Computed values

* D019 SnTi3, +2% equibiaxial strain in (0001): DFT (r2SCAN) lattice constant a 6.009 Å, lattice constant c 4.693 Å, density 5.936 g/cm³, mean distance to the nearest neighbour 2.909 Å, shortest distance from Ti to its first shell of neighbours 2.900 Å, longest distance from Ti to its first shell of neighbours 3.057 Å; vs experiment: unstrained SnTi3 (D0_19, P63/mmc): a = 5.921, c = 4.762 Å; unstrained SnTi3 (P63/mmc): density 6 g/cm³
* C2HfSi in P63mc, no. 186: DFT (PBEsol) lattice constant a 3.280 Å, lattice constant c 11.11 Å, density 7.398 g/cm³, mean distance to the nearest neighbour 1.964 Å
* Ti3NbC2N2 in R3m, -4.5% uniaxial strain along [11-20]: DFT (r2SCAN) lattice constant a 3.047 Å, lattice constant c 30.36 Å, density 6.060 g/cm³, mean distance to the nearest neighbour 2.112 Å, shortest distance from Nb to its first shell of neighbours 2.167 Å, longest distance from Nb to its first shell of neighbours 2.242 Å
* C16H11ClO in P1, no. 1: r2SCAN+D3(BJ) lattice constant a 3.823 Å, lattice constant b 6.426 Å, lattice constant c 12.09 Å, density 1.472 g/cm³, mean distance to the nearest neighbour 1.168 Å; vs experiment: a = 3.865, b = 6.523, c = 12.17 Å (single crystal, 100 K, single-crystal X-ray diffraction, on the paper's own axes)
* HfSe6SnTa in Cm, no. 8, under 1.5 GPa pressure: r2SCAN+D3(BJ) lattice constant a 13.66 Å, lattice constant b 3.653 Å, lattice constant c 8.827 Å, density 7.388 g/cm³, mean distance to the nearest neighbour 2.615 Å, shortest distance from Ta to its first shell of neighbours 2.564 Å
* I4Te in I41/amd, no. 141, +2.4% equibiaxial strain in (001): HSE06+D3 lattice constant a 17.77 Å, lattice constant c 11.70 Å, density 4.569 g/cm³, mean distance to the nearest neighbour 2.849 Å, shortest distance from Te to its first shell of neighbours 2.749 Å, longest distance from Te to its first shell of neighbours 2.757 Å; vs experiment: unstrained I4Te (orthorhombic, Pnma): density 5.145 g/cm³ (X-ray density, X-ray diffraction)
* C4F12O5Sb2 in C2/c, at 1 GPa: r2SCAN+D3(BJ) lattice constant a 12.17 Å, lattice constant b 13.31 Å, lattice constant c 8.798 Å, density 3.347 g/cm³, mean distance to the nearest neighbour 1.519 Å, shortest distance from C to its first shell of neighbours 1.252 Å
* Fe5Hf4Zr in P4/mmm, no. 123: DFT (PBEsol) lattice constant a 3.110 Å, lattice constant c 15.55 Å, density 11.97 g/cm³, mean distance to the nearest neighbour 2.691 Å
* ClGeH3 in Cmc21, no. 36, under 2 GPa pressure: HSE06+D3 lattice constant a 6.717 Å, lattice constant b 5.273 Å, lattice constant c 7.970 Å, density 2.614 g/cm³, mean distance to the nearest neighbour 1.648 Å, shortest distance from Ge to its first shell of neighbours 1.509 Å
* O3SrW in Pm-3m, no. 221: DFT (PBEsol) lattice constant a 3.972 Å, density 8.462 g/cm³, mean distance to the nearest neighbour 2.151 Å
* Cu8ScSi8U3 in I4mm, no. 107, +4.5% equibiaxial strain in (001): DFT (PBEsol) lattice constant a 5.842 Å, lattice constant c 18.20 Å, density 7.978 g/cm³, mean distance to the nearest neighbour 2.455 Å, shortest distance from Cu to its first shell of neighbours 2.249 Å, longest distance from Cu to its first shell of neighbours 2.403 Å
* Al4CoCu4Ni in Cm, no. 8, uniaxially strained by +0.5% along [001]: DFT (r2SCAN) lattice constant a 11.59 Å, lattice constant b 4.006 Å, lattice constant c 6.702 Å, density 6.140 g/cm³, mean distance to the nearest neighbour 2.403 Å, shortest distance from Co to its first shell of neighbours 2.414 Å
* AlAs3Ga3N in P3m1, no. 156: DFT (r2SCAN) lattice constant a 3.821 Å, lattice constant c 12.55 Å, density 4.967 g/cm³, mean distance to the nearest neighbour 2.263 Å
* C2N2TaTi3 in R-3m, no. 166, +2.25% equibiaxial strain in (10-10): DFT (PBEsol) lattice constant a 3.029 Å, lattice constant c 30.36 Å, density 7.646 g/cm³, mean distance to the nearest neighbour 2.138 Å, shortest distance from Ta to its first shell of neighbours 2.196 Å, longest distance from Ta to its first shell of neighbours 2.218 Å
* Ag5Ti2 in R-3m, no. 166, under 6 GPa pressure: DFT (r2SCAN) lattice constant a 2.873 Å, lattice constant c 48.41 Å, density 9.142 g/cm³, mean distance to the nearest neighbour 2.818 Å, shortest distance from Ti to its first shell of neighbours 2.728 Å, longest distance from Ti to its first shell of neighbours 2.873 Å
* C28H22O2S4 in P21/c, at 3 GPa: r2SCAN+D3(BJ) lattice constant a 10.13 Å, lattice constant b 5.132 Å, lattice constant c 19.98 Å, density 1.688 g/cm³, mean distance to the nearest neighbour 1.189 Å, shortest distance from C to its first shell of neighbours 1.076 Å; vs experiment: C28H22O2S4 (P21/c): a = 10.771, b = 5.514, c = 20.877 Å (single crystal, 293 K, single-crystal X-ray diffraction, on the paper's own axes)
* BaBi2CaZn in Cmc21, no. 36: DFT (r2SCAN) lattice constant a 4.769 Å, lattice constant b 18.61 Å, lattice constant c 7.521 Å, density 6.577 g/cm³, mean distance to the nearest neighbour 3.064 Å
* Ti2Al2C3 in C2/m: DFT (r2SCAN) lattice constant a 10.26 Å, lattice constant b 3.091 Å, lattice constant c 5.174 Å, density 3.891 g/cm³, mean distance to the nearest neighbour 2.033 Å, β of the conventional cell 104.9 °
* C16H8N2 in P-1, no. 2, under 0.5 GPa pressure: HSE06+D3 lattice constant a 3.788 Å, lattice constant b 8.259 Å, lattice constant c 8.968 Å, density 1.444 g/cm³, mean distance to the nearest neighbour 1.168 Å, shortest distance from N to its first shell of neighbours 1.156 Å; vs experiment: C16H8N2 (P-1): a = 3.798, b = 8.391, c = 9.099 Å (103 K, X-ray diffraction, on the paper's own axes)
* BaBi in P63/mmc, no. 194: DFT (r2SCAN) lattice constant a 5.526 Å, lattice constant c 6.876 Å, density 6.324 g/cm³, mean distance to the nearest neighbour 3.531 Å
* HfPdSi4Zr2 in Pm, no. 6, uniaxially strained by +2.4% along [100]: DFT (r2SCAN) lattice constant a 5.279 Å, lattice constant b 3.720 Å, lattice constant c 7.009 Å, density 7.003 g/cm³, mean distance to the nearest neighbour 2.556 Å, shortest distance from Zr to its first shell of neighbours 2.715 Å
* NbP2 in C2/m, -1% biaxial strain in the (010) plane: DFT (r2SCAN) lattice constant a 8.782 Å, lattice constant b 3.313 Å, lattice constant c 7.482 Å, density 5.404 g/cm³, mean distance to the nearest neighbour 2.445 Å, shortest distance from Nb to its first shell of neighbours 2.562 Å; vs experiment: unstrained NbP2 (C2/m): density 5.392 g/cm³ (X-ray)
* CrN2W in Pmm2, no. 25, -0.8% equibiaxial strain in (001): DFT (r2SCAN) lattice constant a 2.734 Å, lattice constant b 2.765 Å, lattice constant c 4.828 Å, density 12.01 g/cm³, mean distance to the nearest neighbour 2.097 Å, shortest distance from W to its first shell of neighbours 2.115 Å
* AuIn8 in I4/mmm, no. 139: DFT (PBEsol) lattice constant a 9.814 Å, lattice constant c 4.466 Å, density 8.613 g/cm³, mean distance to the nearest neighbour 3.146 Å
* CPb2Si in R3m, no. 160, under 1.5 GPa pressure: DFT (r2SCAN) lattice constant a 3.366 Å, lattice constant c 51.96 Å, density 8.884 g/cm³, mean distance to the nearest neighbour 2.367 Å, shortest distance from Si to its first shell of neighbours 1.770 Å, longest distance from Si to its first shell of neighbours 1.999 Å
* S in P21/c, no. 14, under 6 GPa pressure: HSE06+D3 lattice constant a 9.906 Å, lattice constant b 6.779 Å, lattice constant c 13.76 Å, density 2.662 g/cm³, mean distance to the nearest neighbour 2.017 Å, shortest distance from S to its first shell of neighbours 2.014 Å; vs experiment: S (rhombic α, Fddd) at ambient pressure: density 2.07 g/cm³ (293 K)
* HfZr4Zn in P4/mmm: DFT (r2SCAN) lattice constant a 3.220 Å, lattice constant c 12.51 Å, density 7.793 g/cm³, mean distance to the nearest neighbour 3.040 Å, shortest distance from Zn to its first shell of neighbours 2.907 Å, longest distance from Zn to its first shell of neighbours 3.220 Å
* BeCdHg4Te8Zn2 in Cm, no. 8, under 1 GPa pressure: DFT (r2SCAN) lattice constant a 30.35 Å, lattice constant b 4.428 Å, lattice constant c 7.695 Å, density 6.889 g/cm³, mean distance to the nearest neighbour 2.679 Å, shortest distance from Te to its first shell of neighbours 2.458 Å
* As4SSc6Te in C2/m, no. 12: DFT (r2SCAN) lattice constant a 6.735 Å, lattice constant b 11.69 Å, lattice constant c 6.727 Å, density 4.843 g/cm³, mean distance to the nearest neighbour 2.675 Å, β of the conventional cell 109.3 °
* Pb3Ge3S2Se4 in P-3m1: DFT (r2SCAN) lattice constant a 4.108 Å, lattice constant c 20.37 Å, density 6.803 g/cm³, mean distance to the nearest neighbour 2.891 Å
* BiCuSn in I4mm, no. 107: r2SCAN+rVV10 (remark: doubtful: the k-mesh, or the interpolation on it, may be too coarse) lattice constant a 3.269 Å, lattice constant c 12.95 Å, mean distance from the Cu site to its 12 nearest neighbours 3.015 Å
* YScGaN3 in Imm2: DFT (r2SCAN) lattice constant a 3.209 Å, lattice constant b 4.694 Å, lattice constant c 9.554 Å, density 5.668 g/cm³, mean distance to the nearest neighbour 2.202 Å